First-principles data

r2SCAN meta-GGA predicts that the (118) surface of tetragonal MnNi₂ (I4₁/amd) has a surface energy γ of 2.22 J m-2. r2SCAN meta-GGA gives PrMg6Si2 (P4/mmm) (remark: 4f moments left out) a net magnetic moment μ of 0.00 μB per atom. r2SCAN meta-GGA gives the (130) surface of orthorhombic Zr₄GaC₂ (Cmcm) a vacuum work function of 3.73 eV. the study of adsorption in HSE06+D4 (starting from r2SCAN+rVV10's structures) gives the (110) surface of half-Heusler LiMgP (F-43m) an adsorption energy E_ads of CO calculated using HSE06 with the D4 dispersion correction of -0.56 eV. an optimally tuned hybrid with spin-orbit coupling predicts that tetragonal AgZn₂GaSe₄ (I-42m) has a calculated bandgap energy of 2.19 eV. the study of doping limits (r2SCAN+rVV10, against HSE06's band edges) gives orthorhombic Cd₄TeSe₃ (Pmm2) an n-type doping limit below the conduction band minimum of -0.737 eV and a p-type doping limit above the VBM of -0.19 eV. r2SCAN meta-GGA gives the (0001) surface of rhombohedral Hf₂AuAl₃ (R-3m) a surface energy γ of 1.85 J m-2. HSE06, as a correction to r2SCAN+rVV10 gives the (001) surface of tetragonal SnS₂ (P4₂/nmc) a HSE06 ionization potential of 6.78 eV and a HSE06 electron affinity of 4.69 eV. Experiment gives SnS2 (2H polytype, hexagonal layered, P-3m1) an ionisation energy of 6.44 eV (single crystal, (001) face, 300 K, XPS valence band and secondary electron cut-off) and an electron affinity of 4.16 eV (single crystal, (001) face, 300 K, IPES and XPS secondary electron cut-off). r2SCAN meta-GGA gives tetragonal Ti₄CuGa₅ (P4/m) an E_form of -0.45 eV per atom. r2SCAN meta-GGA gives RhPd2 (P-3m1) a maximum local magnetic moment of 1.19 μB, a saturation magnetisation μ_0M_s of 0.55 T, a Fermi-level spin polarization magnitude of 32 % and a ferromagnetic stabilization energy relative to the lowest competing magnetic order of 22 meV per magnetic atom. r2SCAN meta-GGA predicts that the (11-20) surface of rhombohedral ErMo₆S₈ (R-3) has an E_ads(H) from r2SCAN of 0.01 eV, an adsorption energy of OH calculated with the r²SCAN functional of -1.029 eV and a r²SCAN adsorption energy difference ΔE_H − ΔE_OH of 1.04 eV. r2SCAN+rVV10 predicts that LaGaBi2 (P6/mmm) has an atomic volume of 29.3 Å3/atom. In experiments on LaGaBi2 (P6/mmm), the volume is 29.10 Å³/atom (295 K, diffraction). r2SCAN meta-GGA gives the (104) surface of tetragonal Os₃PtAl₄ (P4/mmm) a vacuum work function of 4.96 eV. r2SCAN meta-GGA gives cubic ZrW₂ (Fd-3m) a shear modulus G of 92 GPa and an elastic modulus of 243 GPa. r2SCAN meta-GGA gives the (211) surface of tetragonal V₅SiC₂ (I4/mcm) a surface energy γ of 2.96 J m-2. r2SCAN meta-GGA predicts that the (110) surface of monoclinic ZnIn₂GeN₄ (Pc) (remark: may be polar) has a surface energy γ of 1.55 J m-2. HSE06 hybrid DFT predicts that trigonal Pb₅Bi₂Te₈ (P-3m1) has a calculated minimum direct band gap of 0.99 eV, a calculated band gap with SOC of 0.09 eV, a ρ_calc of 7.80 g/cm³ and a decomposition energy ΔEd (compound minus competing phases) of 5 meV per atom. r2SCAN+rVV10 predicts that rhombohedral Sc₃InO₆ (R-3) has an E_form of -3.35 eV per atom. r2SCAN+rVV10 gives orthorhombic SrAuGa (Imm2) an E_form of -0.71 eV per atom. band alignment in G0W0 (on r2SCAN's bands) gives the (0001) surface of 1T-HfS₂ (P-3m1) an ionization energy (G0W0) of 7.27 eV and an electron affinity from one-shot GW of 5.05 eV. r2SCAN+rVV10 predicts that the (0001) surface of hexagonal ThIr₃Si₂ (P6/mmm) (remark: perhaps lowered by a distortion) has a surface energy γ of 2.26 J m-2. r2SCAN meta-GGA predicts that the (221) surface of monoclinic Zr₈N₇ (C2/m) has a surface energy γ of 1.63 J m-2. r2SCAN+rVV10 predicts that tetragonal RbNaS (P4/nmm) has a shear modulus G of 13 GPa and an elastic modulus of 34 GPa. r2SCAN+rVV10 predicts that the (123) surface of orthorhombic Ca₃Pd₂Ga₉ (Immm) has a vacuum work function of 3.94 eV.